[r2SCAN meta-GGA] Pb1 Sc2 Te4(111) slab [P2/m]: surface energy = 0.26 J m-2
[r2SCAN meta-GGA] CuGa5S8 [P-42m]: magnetization M = 0.00 μB/atom
[r2SCAN meta-GGA] MgTeO4 [P2/c]: highest principal lattice thermal conductivity (LTC) at 300 K from an r2SCAN phonon BTE calculation = 16.95 W m-1 K-1
[r2SCAN's bands fitted to HSE06's (with spin-orbit coupling)] MgCN2 (magnesium cyanamide) [R-3m]: band gap used in the calculation (HSE06 with spin-orbit coupling) = 5.08 eV
[r2SCAN+rVV10] Ga4 Se7 Sn1 [Pc]: aa component of the lattice thermal conductivity tensor at 300 K (BTE with r2SCAN force constants) = 0.89 W m-1 K-1, κ_L along b at 300 K (r2SCAN, phonon BTE) = 0.47 W m-1 K-1, κ_L,c(300 K) from DFT (r2SCAN) + phonon BTE = 0.68 W m-1 K-1, κ-weighted median phonon MFP (r2SCAN, BTE, 300 K) = 27.3 nm, mean κ_lat at 300 K with no phonon–isotope scattering (r2SCAN phonon BTE) = 0.67 W m-1 K-1, four-phonon contribution to the total scattering rate of heat-carrying phonons at 300 K (BTE, r2SCAN) = 20.4 %
[r2SCAN meta-GGA] Ag5 B3(100) slab [I4/mcm]: vacuum work function = 4.39 eV
[r2SCAN+U] CuPO3F (copper monofluorophosphate) [P2_1/c]: average volume per atom = 13.4 Å3/atom [experiment: CuPO3F (P-1): volume 13.04 Å³/atom (120 K, diffraction)]
[Boltzmann equation in r2SCAN+rVV10] Ge1 O8 Se2 [C2/c]: wave-like tunneling fraction of the lattice thermal conductivity at 300 K from the Boltzmann transport equation with r2SCAN = 7.78 %, κ_L,max/κ_L,min at 300 K (r2SCAN, BTE) = 8.99, lattice thermal conductivity along the least conductive direction at 300 K (BTE, r2SCAN) = 0.78 W m-1 K-1, mean relative phonon linewidth at 300 K (BTE, r2SCAN) = 2.27 %, mean phonon thermal conductivity κ_ph at 300 K calculated using r2SCAN with van der Waals corrections = 3.04 W m-1 K-1
[r2SCAN meta-GGA] Ag2CdZn3In2S8 [P1]: magnetization M = 0.00 μB/atom
[r2SCAN+rVV10] Ge1 Se3 Tl2 [P-1]: magnetization M = 0.00 μB/atom
[strained cells' levels (r2SCAN, without spin-orbit coupling)] Cd1 Mg2 S2 Se1 [Cmc2_1]: DP constant for holes = 1.6 eV
[HSE06 hybrid DFT] Li8 Nb7 O24 Ta1 [R3]: crystal density = 5.01 g/cm^3, decomposition energy (negative if stable) = 1 meV atom⁻¹
[HSE06 hybrid DFT] Cd2 Mg1 Te4 Zn1 [I-42m]: calculated band gap E_g = 2.07 eV
[GGA-PBEsol] C1 Ti1 V2 [P4/nmm]: crystal density = 5.70 g/cm^3, decomposition energy (negative if stable) = 50 meV atom⁻¹, total DOS at the Fermi energy = 0.95 per eV per atom
[r2SCAN+rVV10] SnBr2 (tin(II) bromide) [Pnma], (102) face: surface energy = 0.22 J m-2
[r2SCAN with the coupling to phonons] La2 Te1 [I4/mmm]: electronic heat capacity coefficient γ_el (r2SCAN functional) = 10.16 mJ/(mol K²)
[r2SCAN meta-GGA] LaTh4As5 [C2/m]: crystal density = 8.68 g/cm^3, decomposition energy (negative if stable) = 2 meV atom⁻¹, crystal binding energy relative to isolated atoms = 5.85 eV per atom, total DOS at the Fermi energy = 0.57 per eV per atom
[optB86b-vdW] Ge3Te4 [R-3m]: crystal density = 6.30 g/cm^3, decomposition energy (negative if stable) = 26 meV atom⁻¹, total DOS at the Fermi energy = 0.63 per eV per atom
[r2SCAN meta-GGA] In1 S1 Sc2 [P6_3/mmc]: ΔH_f = -1.33 eV per atom
[Boltzmann equation in r2SCAN+rVV10] Ge2 Li1 Te3 [Pnma]: r2SCAN+vdW average phonon linewidth-to-frequency ratio at 300 K = 15.3 %
[r2SCAN+rVV10] Sn4SbTe3 [I4/mmm]: ΔH_f = -0.19 eV per atom
[r2SCAN meta-GGA] O3 Sn1 Zr1 [R-3]: crystal density = 4.70 g/cm^3, decomposition energy (negative if stable) = 132 meV atom⁻¹, crystal binding energy relative to isolated atoms = 6.14 eV per atom
[r2SCAN+U] MnSiO3 (manganese metasilicate) [P2_1/c]: average volume per atom = 11.5 Å3/atom [experiment: volume 11.39 Å³/atom (diffraction)]
[r2SCAN meta-GGA] Co9 Hf1 Zr2(11-20) slab [R-3m]: surface energy = 2.31 J m-2